CsRbSnF6 (P3m1) was studied in SevenNet-l3i5+D3(BJ) (machine-learned potential), where its mean atomic volume equals 18.6 Å^3/atom.
CHf (P63mc, hexagonal) was studied in DFT (PBEsol), where its mean atomic volume equals 15.4 Å^3/atom.
Within DFT (PBE), NaCl-type SbY is found to have a mean atomic volume of 30.0 Å^3/atom. In the lab, SbY (Fm-3m) shows a volume of 29.28 Å³/atom (diffraction).
Within DFT (PBEsol), Cu5NiSn2 (Amm2, orthorhombic) (-3% biaxial strain in the (010) plane) is found to have a mean atomic volume of 13.4 Å^3/atom.
Br3IMg2 (P-6m2, hexagonal) was studied in DFT-LDA, where its mean atomic volume equals 31.2 Å^3/atom.
Li3N (P6/mmm, hexagonal) (+1% biaxial strain in the (0001) plane) was studied in r2SCAN meta-GGA, where its mean atomic volume equals 11.1 Å^3/atom. In the lab, unstrained Li3N (P6/mmm) shows a volume of 11.36 Å³/atom (diffraction).
Co9Ge4Sm (I4/mcm, tetragonal) was studied in DFT (PBE), where its mean atomic volume equals 13.1 Å^3/atom.
Cd2SSe (P3m1, trigonal) (+1.5% biaxial strain in the (0001) plane) was studied in Stillinger-Weber (force field), where its mean atomic volume equals 26.8 Å^3/atom.
Within PET-OMAD-S (machine-learned potential), Ge2PbSi (P-4m2, tetragonal) is found to have a mean atomic volume of 25.9 Å^3/atom.
Within r2SCAN meta-GGA, O6RuSr2Zr (P4/mmm, tetragonal) (at 10 GPa) is found to have a mean atomic volume of 12.6 Å^3/atom.
Si8Ti5V3 (Cmmm, orthorhombic) was studied in DFT (PBEsol), where its mean atomic volume equals 13.6 Å^3/atom.
InLi3Na8Pb4 (P-6m2, hexagonal) was studied in DFT (PBE), where its mean atomic volume equals 29.8 Å^3/atom.
CdSSeZn (Pmm2, orthorhombic) (-2% biaxial strain in the (001) plane) was studied in MACE-MPA-0 (machine-learned potential), where its mean atomic volume equals 24.4 Å^3/atom.
Within DFT-LDA, α-GeTe (R3m) is found to have a mean atomic volume of 26.1 Å^3/atom. Experiment gives GeTe (Fm-3m) a volume of 27.16 Å³/atom (diffraction).
Ge was studied in PET-MAD-S 1.6 (machine-learned potential), where its mean atomic volume equals 23.0 Å^3/atom. Measurements on it find a volume of 22.63 Å³/atom (298 K, diffraction).
Within DFT (PBEsol), Ge5Si3 (P3m1, trigonal) is found to have a mean atomic volume of 21.8 Å^3/atom.
Within DFT (PBEsol), SrPd2AsSb (I4mm) is found to have a mean atomic volume of 21.3 Å^3/atom.
Within MACE-MPA-0 (machine-learned potential), TaAg (Cmmm) is found to have a mean atomic volume of 17.5 Å^3/atom.
BN (P-6m2, hexagonal) (started as P-6m2) was studied in GFN1-xTB (tight binding), where its mean atomic volume equals 9.3 Å^3/atom. Experiment gives BN (F-43m) a volume of 5.91 Å³/atom (diffraction).
AgCuAl6 (P4/mmm) (-0.8% biaxial strain in the (001) plane) was studied in DFT-LDA, where its mean atomic volume equals 15.1 Å^3/atom.
Within PBE+U, KMnTiO4 (Pmc21) is found to have a mean atomic volume of 12.7 Å^3/atom.
Within SevenNet-0 (machine-learned potential), O9Sr3Ti2Zr (P-3m1, trigonal) (-3% uniaxial strain along [0001]) is found to have a mean atomic volume of 12.9 Å^3/atom.
S10Sn4Zr (P-3m1, trigonal) (+1.6% biaxial strain in the (0001) plane) was studied in vdW-DF, where its mean atomic volume equals 26.0 Å^3/atom.
O6Pb2TiZr (P4mm, tetragonal) (+1.6% biaxial strain in the (001) plane) was studied in AM05, where its mean atomic volume equals 13.6 Å^3/atom.
Within DFT (PBEsol), PbAs2O6 (P-31m) is found to have a mean atomic volume of 13.1 Å^3/atom.
Cu7InO4 (C2/m, monoclinic) (-2% biaxial strain in the (001) plane) was studied in MACE-MPA-0 (machine-learned potential), where its mean atomic volume equals 14.3 Å^3/atom.
O6PtSr2Te (I4/m, tetragonal) (at 2 GPa) was studied in PET-MAD-S 1.6 (machine-learned potential), where its mean atomic volume equals 13.3 Å^3/atom.
MgZn7O8 (C2/m) (+0.5% biaxial strain in the (001) plane) was studied in PET-OMAD-S (machine-learned potential), where its mean atomic volume equals 9.7 Å^3/atom.
O5Sn3Zn2 (R-3m, rhombohedral) was studied in vdW-DF-cx, where its mean atomic volume equals 13.5 Å^3/atom.
Within PET-OMat-S (machine-learned potential), Ag4In6Rb (P-6m2, hexagonal) (at 2 GPa) is found to have a mean atomic volume of 24.2 Å^3/atom.
LaMoO5Tl (P4/nmm, tetragonal) (at 3 GPa) was studied in PET-OMat-S (machine-learned potential), where its mean atomic volume equals 16.8 Å^3/atom.
Within DFT (PBEsol), FLi is found to have a mean atomic volume of 8.1 Å^3/atom. Experimentally, it has a volume of 8.17 Å³/atom (diffraction).